First-principles data

Formula & Space group & Functional & Computed band gap [eV] & lab value \\
\hline
CsMoO6Pa & Imma, No. 74 & HSE06 & 2.65 & - \\
Na3Y2PuO6 & C2/m & r2SCAN & 1.17 & - \\
GePd5Si & P4/mmm, No. 123 & HSE06 & 0.00 & - \\
C8N4S3 & P2_1/c, No. 14 & HSE06 & 2.34 & - \\
Ba2EuO6U & P2_1/c, No. 14 & HSE06 & 1.56 & - \\
Ce2PbRb3S6 & C2/m, No. 12 & HSE06 & 0.27 & - \\
Cl6PaTl & R-3, No. 148 & HSE06 & 3.64 & - \\
HfO6Pb2 & P4_2/mnm, No. 136 & HSE06 & 2.10 & - \\
Li2PtO3 & C2/m & HSE06 & 3.74 & band gap = 2.3 eV (UV-visible reflectance) \\
B4Ir3Pd2Y2 & Fmmm, No. 69 & r2SCAN & 0.00 & - \\
Co4InMn & F-43m, No. 216 & r2SCAN & 0.00 & - \\
C12H9Br2NO2S & P-1 & HSE06 & 4.22 & - \\
Ge2Hf2NbV & Immm, No. 71 & r2SCAN & 0.00 & - \\
Ca2GeRh4Sb3 & P-4m2, No. 115 & r2SCAN & 0.00 & - \\
Ag2Bi3NaS6 & C2/m, No. 12 & HSE06 & 1.35 & - \\
GaPt2Te3 & P-3m1, No. 164 & HSE06 & 0.00 & - \\